Within DFT-r2SCAN, Li<sub>7</sub>MnN<sub>4</sub> in P4<sub>2</sub>/nmc is found to have a volume of 8.9 Å³ per atom. Measurements on Li7MnN4 (P-43n) find a volume of 9.10 Å³/atom (293 K, diffraction).
Within r²SCAN+rVV10, W<sub>3</sub>MoTe<sub>2</sub>Se<sub>2</sub>S<sub>4</sub> in P3m1 is found to have a volume of 20.4 Å³ per atom.
Cs<sub>3</sub>NaCr<sub>2</sub>O<sub>8</sub> in P-3m1 was studied in DFT-r2SCAN, where its volume equals 19.1 Å³ per atom.
Within r²SCAN+rVV10, C11H17NO4 in Cc is found to have a volume of 8.7 Å³ per atom.
Within DFT-r2SCAN, Ti<sub>8</sub>C<sub>4</sub>N in R-3m is found to have a volume of 12.2 Å³ per atom.
Within r²SCAN+U, Y<sub>2</sub>CrTiO<sub>6</sub> in P2<sub>1</sub>/c is found to have a volume of 11.3 Å³ per atom.
Within DFT-r2SCAN, SrAgZnGa<sub>2</sub> in I-4m2 is found to have a volume of 21.1 Å³ per atom.
Within DFT-r2SCAN, Ti<sub>2</sub>W<sub>3</sub>Si<sub>4</sub> in P2<sub>1</sub>/c is found to have a volume of 14.7 Å³ per atom.
Within r²SCAN+rVV10, Rb<sub>2</sub>PtBr<sub>4</sub> in I4/mmm is found to have a volume of 35.8 Å³ per atom.
Hf<sub>2</sub>CoIr in P4/mmm was studied in DFT-r2SCAN, where its volume equals 16.7 Å³ per atom.
Within r²SCAN+rVV10, RbAgThSe<sub>3</sub> in Cmcm is found to have a volume of 29.4 Å³ per atom.
TlBaFe<sub>2</sub>Br<sub>8</sub> in P1 was studied in r²SCAN+U+rVV10, where its volume equals 34.7 Å³ per atom.